Calculated properties

Compound	Symmetry	Case	Functional	Remark	Result	experiment
InGa2Al3N6	Cm	at 16 GPa	DFT (LDA)	-	average electron effective mass 0.28 m0	-
trigonal Mg2SnSe3	P-3m1, #164	-	DFT-r2SCAN	-	average electron effective mass 0.28 m0	-
SiGe3O8	Immm	at 1.5 GPa	DFT-PBEsol	-	longest center-to-vertex distance in the O coordination polyhedron 1.917 Å; change in cell volume -0.618 %	-
hexagonal Th5Sb3	P6_3/mcm, #193	-	SevenNet-l3i5 (machine-learned potential)	-	average volume per atom 29.9 Å3/atom	-
NaAgLu2O4	I-4m2	-	HSE06@PBE	-	theoretical minimum direct band gap 4.380 eV	-
Re3B	Cmcm	at 5 GPa	DFT-PBEsol	-	average volume per atom 12.1 Å3/atom	Re3B (Cmcm) at ambient pressure: volume 12.21 Å³/atom (diffraction)
trigonal InGa7Te3Se5	P3m1, #156	under +2.25% shear between [11-20] and [0001]	PBE+D3(BJ)	-	theoretical minimum direct band gap 0.267 eV	-
monoclinic RhAg2Cu2Al5	Cm, #8	-	DFT-PBE	-	length of lattice vector a 12.70 Å; lattice constant b 4.185 Å; lattice constant c 7.052 Å; crystallographic density Dx 6.111 g cm⁻³; average nearest-neighbour interatomic distance 2.543 Å; β angle of the conventional unit cell 122.7 degrees	-
monoclinic VPtSe4	P2/m, #10	at 6 GPa	DFT-PBE	-	net magnetization 0.22 Bohr magnetons per atom	-
orthorhombic lead zirconate titanate 50/50 (Pb2ZrTiO6)	Pmm2, #25	-	mBJ	doubtful	directionally averaged hole effective mass (harmonic mean) 0.624 m0	-
tetragonal TiNb3Co8	P-4m2, #115	biaxial ε∥ = -0.5%, (001) plane	DFT-PBE	doubtful	net magnetization 0.24 Bohr magnetons per atom	-
rhombohedral La2Au4ZnGe	R-3m, #166	-	SevenNet-l3i5 (machine-learned potential)	-	lowest zone-center optical phonon frequency (negative if imaginary) -29.43 cm^-1	-
tetragonal tungstia	P4/nmm, #129	biaxial ε∥ = -3%, (001) plane	DFT-r2SCAN	without LO-TO splitting	ω_max(Γ) 1146 cm^-1	-
WMo5C6	Amm2	-	TPSS	-	DOS within ~0.4 eV of EF 0.212 states/eV per atom	-
rhombohedral BiSbTe3	R3m, #160	-	SevenNet-0+D3(BJ) (machine-learned potential)	-	average volume per atom 32.4 Å3/atom	-
orthorhombic CoFe	Imma, #74	biaxial ε∥ = +0.8%, (001) plane	DFT-PBEsol	-	DOS within ~0.2 eV of EF 0.716 states/eV per atom; average Fermi velocity 3.707 10⁵ m/s; degree of spin polarisation around EF -59.16 %; largest atomic spin magnetic moment 2.606 μ_B; elastic strain energy 1.825 meV atom⁻¹; average in-plane normal stress (+ tensile, − compressive) 3.417 GPa	unstrained CoFe (Pm-3m): ordered moment 2.9 μB (for Fe)
tetragonal Pb2TiMnO6	P4/mmm, #123	-	RPBE	-	net magnetization 0.30 Bohr magnetons per atom	-
monoclinic Sc5InN6	C2/m, #12	biaxial ε∥ = +1%, (100) plane	DFT-PBEsol	-	length of lattice vector a 10.50 Å; lattice constant b 3.219 Å; lattice constant c 9.093 Å; crystallographic density Dx 5.080 g cm⁻³; average nearest-neighbour interatomic distance 2.223 Å; shortest Sc–neighbor distance in the first coordination shell 2.199 Å	-
trigonal HgCd7S6Te2	P3m1, #156	-	Stillinger-Weber (force field)	-	elastic stiffness c44 29.02 GPa; Poisson's ratio (Voigt–Reuss–Hill average) 0.270; speed of sound (longitudinal, polycrystalline) 4.211 km/s; S-wave velocity of the polycrystalline material 2.365 km/s; Debye temperature from elastic wave velocities 261.5 K	-
monoclinic ZrSnO4	C2, #5	-	LAK	-	average electron effective mass 0.69 m0	-
cubic Sr2TiSnO6	Fm-3m, #225	-	DFT-PBEsol	-	length of lattice vector a 7.955 Å; crystallographic density Dx 5.776 g cm⁻³; average nearest-neighbour interatomic distance 2.127 Å; shortest Sn–neighbor distance in the first coordination shell 2.033 Å; longest center-to-vertex distance in the Sn coordination polyhedron 2.033 Å	-
monoclinic Nb2Mo2CN3	P2/m, #10	-	DFT-PBE	-	shortest C–neighbor distance in the first coordination shell 2.168 Å; longest center-to-vertex distance in the C coordination polyhedron 2.204 Å	-
trigonal Ca3SnI8	P3m1, #156	lattice fixed to that of Pb3SnI8	rev-vdW-DF2	-	average nearest-neighbour interatomic distance 3.170 Å; mean bond length between the Ca site and its 6 nearest neighbours 3.154 Å	-
tetragonal barium ferroniobate (Ba2FeNbO6)	P4/mmm, #123	P4/mmm configuration, 33% heteroatomic pairs	DFT-r2SCAN	not the ground state	length of lattice vector a 4.034 Å; lattice constant c 8.262 Å; crystallographic density Dx 6.414 g cm⁻³; average nearest-neighbour interatomic distance 2.149 Å	-
monoclinic Cd10SSe9	Cm, #8	under +4.5% shear between [010] and [100]	Stillinger-Weber (force field)	-	elastic strain energy 5.893 meV atom⁻¹; shearing stress (τ) 1.514 GPa	-
tantalum(IV) oxide (TaO2)	-	two-dimensional crystal	PET-OMat-S (machine-learned potential)	without LO-TO splitting	ω_max(Γ) 542 cm^-1	-
Li2PbWO6	P4/m	-	r²SCAN+rVV10	-	E_form -1.79 eV atom⁻¹	-
rhombohedral aluminium orthoborate (AlBO3)	R-3c, #167	lattice fixed to that of ScBO3	HSEsol	-	theoretical E_gap 5.58 eV	-
HfNbW2Si4	Pmm2	-	PET-OMat-S (machine-learned potential)	without LO-TO splitting	ω_max(Γ) 409 cm^-1	-
Cu	Fm-3m	-	DFT-PBEsol	-	elastic stiffness c44 93.38 GPa; Poisson's ratio (Voigt–Reuss–Hill average) 0.340; speed of sound (longitudinal, polycrystalline) 5.188 km/s; S-wave velocity of the polycrystalline material 2.552 km/s; Debye temperature from elastic wave velocities 379.8 K	C44 75.4 GPa (cubic, single crystal, 298 K), Poisson's ratio 0.33 (polycrystal, cast), longitudinal speed of sound 4.6 km/s (commercially pure copper M2), transverse speed of sound 2300 m/s (fcc), Debye temperature 315 K (3-layer polytype, calorimetric, fitted where Cm = half of 3R)
rhombohedral ScTiC2	R-3m, #166	+2% uniaxial deformation along [0001]	DFT-PBE	-	DOS within ~0.2 eV of EF 0.441 states/eV per atom; average Fermi velocity 5.468 10⁵ m/s; elastic strain energy 3.721 meV atom⁻¹; tension-positive uniaxial stress 5.381 GPa	-
monoclinic GaAlSb2	C2/m, #12	-	PET-OMAD-S (machine-learned potential)	-	lowest zone-center optical phonon frequency (negative if imaginary) -32.90 cm^-1	-